DFT results

compound  symmetry  system  method  remark  result  measured
LuAu2  I4/mmm  -  HSE  -  lattice constant a 3.671 Å; lattice constant c 8.948 Å  a = 3.623, c = 8.875 Å (MoSi2 type)
uranium disilicide  I4_1/amd  -  MS2  -  spin moment of U 0.00 μB  -
B1 lanthanum monosulphide  -  -  BEEF-vdW  -  lattice constant a 5.908 Å  a = 5.854 Å (cubic)
fcc palladium monohydride  -  -  revPBE+D3  -  energy of formation -0.11 eV/atom  -
B2 ScRh  Pm-3m  -  r2SCAN+rVV10  -  volume 16.4 Å³/atom  volume 16.45 Å³/atom (diffraction)
A15 trimolybdenum silicide  Pm-3n  -  LAK  -  isotropic shear modulus 133 GPa; isotropic Young's modulus 338 GPa; isotropic Poisson's ratio 0.271; elastic constant C11 461 GPa; elastic constant C12 138 GPa; elastic constant C13 138 GPa  Young's modulus 294.2 GPa (293 K), C11 505 GPa (single crystal, nanoindentation)
Cs2Hg3I8  Cm  -  vdW-DF3-opt2  -  lattice constant a 7.352 Å; lattice constant b 21.809 Å; lattice constant c 7.618 Å; cell angle β 110.52 degrees  -
bixbyite diindium trioxide  -  -  r2SCAN0  -  computed band gap 3.82 eV  band gap 2.8 eV (cubic, direct)
sillenite Bi12GeO20  -  -  r2SCAN+D3  -  bulk modulus 67 GPa  bulk modulus 63.3 GPa
terbium orthoferrite  Pnma  -  RPBE  4f moments left out  spin moment of Fe 3.61 μB  ordered moment 4.8 μB (orthorhombic perovskite, for Fe, neutron diffraction)
HgIn2Te4  I-42m  -  r2SCAN+D3  -  energy of formation -0.39 eV/atom  -
Be2SiO4  R-3  -  SCAN  -  bulk modulus 191 GPa  bulk modulus 212.8 GPa (phenacite, single crystal, 298 K, adiabatic)
xenotime holmium(III) phosphate  -  -  B3LYP  -  energy of formation -3.27 eV/atom  formation enthalpy -1972 kJ/mol (powder, 298.15 K, oxide-melt solution calorimetry)
Dy4GaSbS9  Aea2  -  revPBE  -  lattice constant a 13.638 Å; lattice constant b 14.023 Å; lattice constant c 14.362 Å  a = 13.476, b = 13.81, c = 14.011 Å (293 K, diffraction, on the paper's own axes)
kagome-staircase nickel orthovanadate  -  -  r2SCAN+U  -  volume 10.7 Å³/atom  volume 10.74 Å³/atom (diffraction)
reedmergnerite (NaSi3BO8)  -  -  GGA-PBE  -  lattice constant a 6.891 Å; lattice constant b 7.296 Å; lattice constant c 7.540 Å; cell angle α 114.87 degrees; cell angle β 100.93 degrees; cell angle γ 106.82 degrees  a = 7.839, b = 12.373, c = 6.807 Å (triclinic feldspar, B ordered in T1o, single crystal, 300 K, C-1 setting, single-crystal X-ray diffraction, on the paper's own axes)
NdGaO3  Pnma  -  HSE06+D3  -  volume 11.3 Å³/atom  volume 11.44 Å³/atom (diffraction)
geikielite (magnesium titanium trioxide)  -  -  r²SCAN  the highest polar mode's  TO phonon at Γ 713 cm⁻¹  -
ZrTe3O8  Ia-3  -  r2SCAN+D4  -  volume 15.0 Å³/atom  volume 15.06 Å³/atom (293 K, diffraction)
MnWO4  P2/c  on the r2SCAN structure  HSE  on the structure from r²SCAN  electronic permittivity 4.90  electronic permittivity 5.48 (monoclinic wolframite-type, single crystal, along b, 10 K, polarized infrared reflectivity)
monazite-(Nd) (neodymium(III) phosphate)  -  -  LDA  -  elastic constant C33 229 GPa; elastic constant C44 60.3 GPa; elastic constant C66 55.6 GPa  -
XA-type Fe2CoSi  -  -  r²SCAN  -  net moment 1.31 μB/atom  saturation moment per atom 1.3 μB (polycrystal, 1.8 K, SQUID magnetometry)
nickel monoboride  Cmcm  -  GGA-PBE  -  energy of formation -0.24 eV/atom  formation enthalpy -46.4 kJ/mol, or -0.24 eV/atom (orthorhombic, 298 K)
ordered chalcopyrite zinc tin diphosphide  -  -  revPBE  -  volume 23.7 Å³/atom  -
plumbous oxide  P4/nmm  -  GGA-PBE  -  energy of formation -1.09 eV/atom  formation enthalpy -218.99 kJ/mol (red, 298 K)
monoclinic strontium monoaluminate  -  -  vdW-DF2  -  lattice constant a 5.268 Å; lattice constant b 8.999 Å; lattice constant c 8.596 Å; cell angle β 93.51 degrees  a = 8.447, b = 8.816, c = 5.163 Å (diffraction, on the paper's own axes)
Cs2SnP2Se6  P2_1/c  -  AM05  -  energy of formation -0.62 eV/atom  -
pyrophanite (manganese metatitanate)  -  -  rev-vdW-DF2  -  energy of formation -2.57 eV/atom  formation enthalpy -1358.5 kJ/mol (298 K)
pyrite-type manganese diselenide  -  on the r2SCAN structure  HISS  -  computed band gap 2.09 eV  -
dilithium tungstate-I  -  -  vdW-DF3-opt2  -  volume 13.6 Å³/atom  volume 13.61 Å³/atom (diffraction)
Eu3Sb4S9  Pnma  -  r2SCAN+rVV10  -  energy of formation -1.15 eV/atom  -
NaBa2Cu3S5  C2/m  -  r2SCAN+D3  -  energy of formation -1.21 eV/atom  -